Computed values

1. trigonal ScYGaN$_{3}$ (space group P3m1), on the lattice of ScInGaN3: PBEsol calculated min. direct gap 1.612 eV
2. tetragonal BaAl$_{4}$ (space group I4/mmm), +1.5% biaxial strain in the (001) plane: LDA min. optical phonon freq. at Γ (imag. as negative) 68.57 cm^-1
3. orthorhombic Pb$_{3}$HfZr$_{2}$S$_{9}$ (space group Cmmm): PBE (remark: doubtful) hole eff. mass (directional harmonic avg.) 0.798 m₀
4. TaNbAsP (space group Imm2), -2.4% biaxial strain in the (100) plane: r2SCAN calculated energy gap 0.00 eV
5. hexagonal ZnSe (zinc selenide) (space group P6$_{3}$mc): Stillinger-Weber (force field) mean atomic volume 22.8 Å³ per atom; vs observed: ZnSe (F-43m): volume = 22.55 Å³/atom (diffraction)
6. tetragonal CsKNO$_{8}$I (space group I$\bar{4}$m2), +2.4% uniaxial strain along [110]: PBE mean atomic volume 19.7 Å³ per atom
7. cubic NiAu$_{4}$ (space group Im$\bar{3}$m), on the lattice of NiHg4: WC maximum atom-resolved spin moment 0.002 μ_B
8. rhombohedral Zr$_{2}$Si$_{3}$C$_{5}$ (space group R3m): PBE m$_{e}$* 0.45 m₀
9. tetragonal PbTiO$_{2}$Se (space group P4mm): AM05 (remark: doubtful) m$_{e}$* 0.80 m₀
10. PtPdSe2S2 (space group P-1), -3% uniaxial strain along [001]: PBE0@PBE calculated min. direct gap 1.989 eV
11. tetragonal ZrNi (space group P4/nmm), at 7.5 GPa: PBEsol mean atomic volume 15.2 Å³ per atom; vs observed: ZrNi (Cmcm) at ambient pressure: volume = 16.65 Å³/atom (diffraction)
12. rhombohedral ordered Mg$_{0.75}$Zn$_{0.25}$O (space group R$\bar{3}$m): optB88-vdW Voigt–Reuss–Hill shear modulus 103.1 GPa, Hill-averaged Young's modulus 251.8 GPa, elastic modulus C$_{11}$ 312.4 GPa, elastic modulus C$_{12}$ 80.32 GPa, elastic modulus C$_{13}$ 64.14 GPa